With PBEsol, we obtain for Ge1 Pd6 Si2 (P-6) a cell volume per atom of 14.2 A^3/atom.

With PET-MAD-S 1.6 (machine-learned potential), we obtain for K8 P5 Sb1 (Amm2) a cell volume per atom of 31.4 A^3/atom.

With PBEsol, we obtain for Ca3 Hg4 Sr3 (Amm2) a cell volume per atom of 32.3 A^3/atom.

With PBE, we obtain for Bi2 O2 Se1 (I4/mmm) a cell volume per atom of 19.1 A^3/atom. Experimentally, it has a volume of 18.49 Å³/atom (diffraction).

With rev-vdW-DF2, we obtain for C (R-3m) a cell volume per atom of 9.0 A^3/atom. Experiment gives C (Fd-3m) a volume of 5.67 Å³/atom (303 K, diffraction).

Calculations on Ag1 Cs2 F6 Na1 (I4/mmm) with SCAN yield a cell volume per atom of 17.3 A^3/atom.

Calculations on C1 Mo1 (P6<sub>3</sub>/mmc) with SevenNet-0 (machine-learned potential) yield a cell volume per atom of 10.5 A^3/atom.

With SevenNet-l3i5 (machine-learned potential), we obtain for CoNiCu2 (Pmm2) a cell volume per atom of 11.4 A^3/atom.

With PBEsol, we obtain for Li1 N6 Na1 Si4 (Cm) a cell volume per atom of 10.2 A^3/atom.

Calculations on rock-salt ZrN (Fm-3m) with WC yield a cell volume per atom of 11.9 A^3/atom. Experiment gives it a volume of 11.99 Å³/atom (diffraction).

Calculations on B27 FeB with PBE yield a cell volume per atom of 8.0 A^3/atom. When FeB (Pnma) is measured, the volume is 8.23 Å³/atom (300 K, diffraction).

With PBE, we obtain for H4 Li3 Na1 (Pm-3m) a cell volume per atom of 9.8 A^3/atom.

With PET-OMAD-S (machine-learned potential), we obtain for Hf1 O8 Zr3 (I-42m) a cell volume per atom of 11.0 A^3/atom.

Calculations on zinc-blende CdSe (F-43m) with bond-order (force field) yield a cell volume per atom of 27.6 A^3/atom. Experimentally, CdSe (P63mc) has a volume of 28.05 Å³/atom (diffraction).

Calculations on Al2 As4 Ga1 P2 Sb3 (Cm) with PBEsol yield a cell volume per atom of 23.6 A^3/atom.

Calculations on Cu5 Ni1 (C2/m) with optB88-vdW yield a cell volume per atom of 11.9 A^3/atom.

With PBEsol, we obtain for Si4 Ta1 Ti1 (Amm2) a cell volume per atom of 14.2 A^3/atom.

Calculations on ZnHfO3 (R3c) with r2SCAN yield a cell volume per atom of 11.5 A^3/atom.

With PET-OMat-S (machine-learned potential), we obtain for Ba4SeS3 (Pm-3m) a cell volume per atom of 34.6 A^3/atom.

With PBE, we obtain for Hf1 N2 W1 (P-6m2) a cell volume per atom of 11.0 A^3/atom.

Calculations on Ra (Im-3m) with PBEsol yield a cell volume per atom of 64.9 A^3/atom. As measured, it has a volume of 68.22 Å³/atom (diffraction).

With PBEsol, we obtain for Ba1 Ca2 O9 Ta3 (P-3m1) a cell volume per atom of 13.0 A^3/atom.

With PET-OMat-S+D3(BJ) (machine-learned potential), we obtain for Al2 Ga2 In1 N6 Sc1 (Cm) a cell volume per atom of 12.2 A^3/atom.

Calculations on Cs1 I6 Pt1 Rb1 (F-43m) with PET-MAD-S 1.6 (machine-learned potential) yield a cell volume per atom of 41.4 A^3/atom.